DFT results

A sheet of TiMoS4 was studied in r2SCAN, where its electronic DOS in a window of about ±0.2 eV centered on the Fermi energy equals 0.486 states/eV per atom. Within LDA, ordered PbS0.75Te0.25 in P1 is found to have a V/N of 27 Å³/atom. Within GFN1-xTB (tight binding), ordered Ge0.1Si0.9 in I-4m2 (-1.6% [100] uniaxial strain) is found to have a V/N of 22 Å³/atom. ordered HfS0.5Se1.5 in P3m1 (+2% biaxial strain parallel to (0001), zero out-of-plane strain) was studied in MACE-MPA-0+D3(BJ) (machine-learned potential) (remark: without LO-TO splitting), where its ω_max(Γ) equals 288 cm-1. ordered Ba0.5Sr0.5TiO3 in P4/mmm (+3% biaxial strain parallel to (001), zero out-of-plane strain) was studied in PBEsol, where its calculated band gap equals 1.6 eV. Experiment gives Ba0.5Sr0.5TiO3 (alloy, Pm-3m) an optical gap of 3.2 eV (film, spin-coated at 8000 rpm on Si(100), annealed 850 C, reflectance Tauc plot). A sheet of Hf2Zr3S10 (+1.2% biaxial strain in its plane) was studied in PBE, where its ionization energy equals 6.5 eV. tin hafnium oxide (SnHfO3) in R-3 (biaxially strained by -3% in the (0001) plane) was studied in r²SCAN+rVV10, where its V/N equals 16 Å³/atom. Within PBEsol, an isolated sheet of ordered Ge0.25Sn0.75O is found to have an ionization energy of 5.5 eV. half-Heusler YPtBi was studied in PBEsol, where its V/N equals 25 Å³/atom. Within LDA, trigonal Ge2Bi2Te5 (biaxially strained by -1% in the (0001) plane) is found to have a V/N of 29 Å³/atom. Within PBEsol, γ-Si3N4 in Fd-3m (+1.6% biaxial strain parallel to (001), zero out-of-plane strain) is found to have an avg. NN distance r_NN of 1.822 Å, a shortest N nearest-neighbour distance of 1.797 Å and a first-shell N bond distance (max.) of 1.905 Å. strontium iron oxide (SrFeO2) in P4/mmm (biaxially strained by +0.8% in the (001) plane) was studied in PBEsol, where its V/N equals 13 Å³/atom. Experiment gives unstrained SrFeO2 (P4/mmm) a volume of 13.84 Å³/atom (diffraction).